A (10-10)-oriented surface of HfN (P6<sub>3</sub>/mmc) (10.8-Å-thick slab) was studied in DFT-r2SCAN, where its average distance from each atom to its closest neighbor equals 2.216 angstrom, its geometric slab thickness excluding atomic radii equals 9.513 angstrom and its min. internuclear distance equals 2.171 angstrom.

Within DFT-HSE06, a sheet of alpha-SnSe (Pnma) (2 layers) is found to have an E<sub>vac</sub> − E<sub>CBM</sub> of 3.34 eV. In experiments on SnSe (orthorhombic (GeS-type, Pnma)), the electron affinity is 4.03 eV ((100) face, photoemission plus optical absorption).

A (100)-oriented surface of Pr<sub>2</sub>CuO<sub>4</sub> (I4/mmm) (7.8-Å-thick slab) was studied in DFT-PBEsol, where its specific surface energy equals 1.09 J m⁻².

Within DFT-r2SCAN, a Ge atom occupying an As lattice site in InAsS<sub>4</sub> (I-4) (1 out of 5) is found to have a calculated max. energy gap near E<sub>F</sub> of 2.223 eV and a calculated highest occupied to lowest unoccupied eigenvalue gap of 0.000 eV.

Within DFT-r2SCAN, Sn substituting for Zr (next to 2 C and 4 N) in Hf3Zr3CN3 (P1) (1 in 9) is found to have a mean density of states in a window of roughly ±0.4 eV centred on E<sub>F</sub> of 0.447 states/eV per atom.

Within RS-DDH, a Na atom occupying a Ba lattice site (12-fold site) in Ba<sub>2</sub>Nb<sub>2</sub>O<sub>7</sub> (P2<sub>1</sub>) (1 out of 8) is found to have a calculated highest occupied to lowest unoccupied eigenvalue gap of 0.000 eV, a total magnetic moment per cell of 1 μB and a largest on-site spin moment of 0.103 μB.

Sr<sub>3</sub>MgY<sub>3</sub>S<sub>8</sub> (R-3m) was studied in r²SCAN+D3(BJ)-ATM, where its mean density of states in a window of roughly ±0.4 eV centred on E<sub>F</sub> equals 0.194 states/eV per atom.

Within HSE03+SOC, Y<sub>2</sub>CF<sub>2</sub> (P-3m1) is found to have a calculated bandgap of 1.76 eV.

Within SCAN0, CsBaTeF (P4/nmm) is found to have an average volume per atom of 34.0 Å³ per atom.

Within MACE-MPA-0 (machine-learned potential), a (001)-oriented surface of Co<sub>2</sub>Pt<sub>4</sub>Ni<sub>3</sub> (C2/m) (12.8-Å-thick slab) is found to have a specific surface energy of 1.37 J m⁻².

Within WC, a (010)-oriented surface of BaMg<sub>2</sub>S<sub>3</sub> (Immm) (12.9-Å-thick slab) (remark: doubtful: it includes the strain energy of another functional's geometry) is found to have a specific surface energy of 0.56 J m⁻².

A Lu atom occupying an Y lattice site (next to 3 As and 3 Te) in Y<sub>8</sub>As<sub>3</sub>Te<sub>4</sub>Se (R-3m) (1 out of 16) was studied in optPBE-vdW, where its mean density of states in a window of roughly ±0.4 eV centred on E<sub>F</sub> equals 0.411 states/eV per atom.